Crystal & Symmetry & Case & experiment & Functional & Remark & Result \\
\hline
HfRhPt & P63/mmc & - & - & HSE12s & - & bulk modulus B 223 GPa \\
CoAl2 & P-62m, hexagonal & - & - & DFT-PBEsol & - & single-crystal elastic constant C33 220.7 GPa; single-crystal elastic constant C44 71.55 GPa; isotropic Poisson ratio (VRH) 0.282; longitudinal wave speed c_L in a polycrystal 7.156 km s⁻¹; polycrystalline transverse sound velocity 3.940 km s⁻¹; elastic Debye temperature θ_D 559.3 K \\
SiGe & P-3m1, trigonal & (0001)-plane biaxial strain: +1.5% & - & BEEF-vdW & - & cell volume per atom 23 Å3/atom \\
LiLa2CuO2S2 & P-4m2, tetragonal & (100)-plane biaxial strain: -0.8% & - & PBEsol+D3 & - & strain-induced change in total energy 1.157 meV/atom; ⟨σ_∥⟩ (tension positive) -1.449 GPa \\
Cu2InAlTe4 & I-4, tetragonal & - & - & PET-MAD-S 1.6+D3(BJ) (machine-learned potential) & - & G_Hill 20.37 GPa; E_VRH 54.07 GPa; single-crystal elastic constant C11 67.97 GPa; single-crystal elastic constant C12 43.89 GPa; single-crystal elastic constant C13 44.74 GPa; single-crystal elastic constant C33 66.82 GPa \\
LaZrPd2 & P4/mmm, tetragonal & - & - & DFT-PBEsol & - & heat of formation -0.6 eV atom⁻¹ \\
Pb3Hg3S4Se2 & P3m1, trigonal & - & - & vdW-DF3-opt2 & - & heat of formation -0.3 eV atom⁻¹ \\
L12 Pt3Al & - & (001)-plane biaxial strain: -1.2% & - & OFR2 & - & D(E) averaged from about 0.2 eV below to about 0.2 eV above E_F 0.657 states/eV per atom; mean magnitude of the group velocity on the Fermi surface 3.928 10⁵ m/s; strain-induced change in total energy 4.989 meV/atom; ⟨σ_∥⟩ (tension positive) -4.574 GPa \\
Cs3KRb2Au3I3 & Cm & - & - & DFT-r2SCAN & - & heat of formation -1.1 eV atom⁻¹ \\
Hg7S2Se2Te3 & C2/m, monoclinic & - & - & r2SCAN+SOC & - & D(E) averaged from about 0.4 eV below to about 0.4 eV above E_F 0.392 states/eV per atom \\
GeSi3 & P2/m, monoclinic & (010)-plane biaxial strain: -1% & - & r2SCAN+rVV10 & - & cell volume per atom 20 Å3/atom \\
InGaN2 & R-3m, rhombohedral & - & In0.5Ga0.5N (alloy, wurtzite, P63mc): band gap 1.75 eV (film, 295 K, optical absorption) & DFT (LDA) & - & calculated minimum direct band gap 0.638 eV \\
tetragonal perovskite KNbO3 & - & ε_[001] = +1%, uniaxial & - & SevenNet-l3i5 (machine-learned potential) & - & strain-induced change in total energy 0.314 meV/atom; uniaxial stress σ (positive in tension) 0.699 GPa \\
CuAlCl4 & I-4, tetragonal & - & - & DFT-r2SCAN & without LO-TO splitting & highest optical phonon frequency at Γ 478 1/cm \\
Ru3RhAl4 & Pmmm, orthorhombic & - & - & DFT-HSE06 & - & D(E) averaged from about 0.2 eV below to about 0.2 eV above E_F 0.467 states/eV per atom \\
ZrInZn2 & P4/mmm, tetragonal & - & - & DFT-PBEsol & - & cell volume per atom 18 Å3/atom \\